Simulation summary

## orthorhombic GaO (Immm), pressure: 4 GPa
HSE06 results
computed lowest direct bandgap: 3.403 eV

## Hg2Cd4SeTe5 (P3m1)
B3PW91 results
computed lowest direct bandgap: 0.728 eV

## stannite-type Cu2HgGeS4, -2.25% [110] uniaxial strain, lateral dimensions fixed
HSE06 results
computed lowest direct bandgap: 1.262 eV
strain energy: 4.131 meV atom⁻¹
uniaxial stress (tension positive): -2.943 GPa
measured: unstrained Cu2HgGeS4 (high-temperature orthorhombic, Pmn21): band gap 1.6 eV

## orthorhombic Al2BP3 (Imm2), ε_biax = +2.25% in the (001) plane, all other strains zero
DD-r²SCANH results
computed lowest direct bandgap: 2.063 eV

## KCdBiCl6 (P312)
HSE06 results
computed lowest direct bandgap: 4.998 eV
arithmetic mean of the Voigt and Reuss shear moduli: 5.82 GPa
Young's modulus (Voigt–Reuss–Hill average): 15.36 GPa
single-crystal elastic constant C11: 30.80 GPa
single-crystal elastic constant C12: 16.98 GPa
single-crystal elastic constant C13: 9.26 GPa

## Mg3ZnO4 (C2/m), -1.6% biaxial strain in the (010) plane
SCAN0 results
computed lowest direct bandgap: 6.981 eV

## monoclinic Sr2GeSe4 (P21/m), with the lattice vectors of Sr2GeS4
HSE06 results
computed lowest direct bandgap: 2.201 eV
measured: unstrained Sr2GeSe4 (Ama2): band gap 2.0 eV (optical)

## tetragonal Mg5S4Te (I-4m2)
SG4 results
computed lowest direct bandgap: 1.859 eV

## greenockite (CdS)
DD-r²SCANH results
computed lowest direct bandgap: 2.560 eV
measured: band gap 2.5 eV (298 K)

## tetragonal CdZnSi2As4 (I-4)
PBE0 results
computed lowest direct bandgap: 2.313 eV
arithmetic mean of the Voigt and Reuss shear moduli: 41.51 GPa
Young's modulus (Voigt–Reuss–Hill average): 104.6 GPa
single-crystal elastic constant C11: 113.3 GPa
single-crystal elastic constant C12: 50.58 GPa
single-crystal elastic constant C13: 55.25 GPa

## monoclinic Na2CN2 (C2/m)
HISS+SOC results
computed lowest direct bandgap: 5.383 eV

## cubic CdO (Pm-3n)
PBE0 results
computed lowest direct bandgap: 2.281 eV
measured: CdO (Fm-3m): smallest direct gap 2.3 eV (approximate)

## cubic BaF2, ε_biax = +1.6% in the (110) plane, all other strains zero
DD-PBE0 results
computed lowest direct bandgap: 11.39 eV
measured: unstrained BaF2 (Fm-3m): smallest direct gap 11.0 eV (far-UV reflectance)

## monoclinic SrCa4CdS6 (C2/m), with the lattice vectors of SrCa4CdSe6
SCAN results
computed lowest direct bandgap: 2.640 eV

## tetragonal AlP (P42/mnm)
HSE06 results
computed lowest direct bandgap: 2.595 eV
measured: AlP (F-43m): smallest direct gap 3.62 eV (experimental value from Madelung's handbook)

## cubic Cs2NaGaF6 (Fm-3m)
HSE06 results
computed lowest direct bandgap: 8.412 eV